Formula, Symmetry, Case, Method, Result, experiment
tetragonal BaPt2Zn2, "I4/mmm, #139", -, PBEsol, density of states within about 0.2 eV of the Fermi energy 0.378 states/eV per atom; G_VRH 26.40 GPa; aggregate Young's modulus Y (VRH) 72.41 GPa; elastic tensor component C11 126.5 GPa; elastic tensor component C12 58.58 GPa; elastic tensor component C13 88.79 GPa, -
hexagonal BaAuCu, "P-6m2, #187", -, vdW-DF2, density of states within about 0.2 eV of the Fermi energy 0.337 states/eV per atom; Fermi velocity averaged over the Fermi surface 6.326 10⁵ m/s, -
Ti3Cu4, I4/mmm, -2% biaxial strain in the (001) plane, r2SCAN, "density of states within about 0.2 eV of the Fermi energy 0.413 states/eV per atom; near-EF spin polarization -1.10 %; maximum site-projected spin moment 0.421 μB; E_strain 7.202 meV/atom; average in-plane normal stress (+ tensile, − compressive) -4.092 GPa", "unstrained Ti3Cu4 (I4/mmm): ordered moment = 0.17 μB (single crystal, for Ti, 5 K, single-crystal neutron diffraction)"
hexagonal TaRu3, "P63/mmc, #194", -, LDA, density of states within about 0.2 eV of the Fermi energy 1.226 states/eV per atom, -
antiperovskite Mn3PtN, "Pm-3m, #221", fixed Mn3CuN cell, r2SCAN, density of states within about 0.2 eV of the Fermi energy 0.423 states/eV per atom; near-EF spin polarization -26.20 %; maximum site-projected spin moment 3.331 μB, -
Ba2Cu3S5, Cmmm, +1% biaxial strain in the (001) plane, WC, "density of states within about 0.2 eV of the Fermi energy 0.386 states/eV per atom; E_strain 2.574 meV/atom; average in-plane normal stress (+ tensile, − compressive) 1.750 GPa", -
trigonal V6N, "P-31m, #162", -, LDA, density of states within about 0.2 eV of the Fermi energy 1.378 states/eV per atom, -
LaCoIn5, P4/mmm, -, PBEsol, density of states within about 0.2 eV of the Fermi energy 0.405 states/eV per atom, -
Zr2AuAg, I4/mmm, -, r2SCAN, density of states within about 0.2 eV of the Fermi energy 1.004 states/eV per atom; Fermi velocity averaged over the Fermi surface 5.099 10⁵ m/s; intraband plasma frequency ωp (E ∥ c) 5.950 eV; ρ0λ along c 8.922 10⁻¹⁶ Ω m², -
Ta2AlC, R-3m, -, PBEsol, density of states within about 0.2 eV of the Fermi energy 0.653 states/eV per atom; Fermi velocity averaged over the Fermi surface 4.074 10⁵ m/s; isotropically averaged Drude plasma energy 5.147 eV; free-carrier plasma energy in the ab plane 5.206 eV; intraband plasma frequency ωp (E ∥ c) 5.027 eV; (ρλ)_avg over directions 9.092 10⁻¹⁶ Ω m², -
monoclinic Hg2Sn2As3Sb, "C2, #5", -, LDA, density of states within about 0.2 eV of the Fermi energy 0.062 states/eV per atom, -
cubic TiV2, "Fd-3m, #227", -, HSE06, density of states within about 0.2 eV of the Fermi energy 2.048 states/eV per atom; elastic tensor component C11 98.42 GPa; elastic tensor component C12 195.2 GPa; elastic tensor component C44 -117.6 GPa, -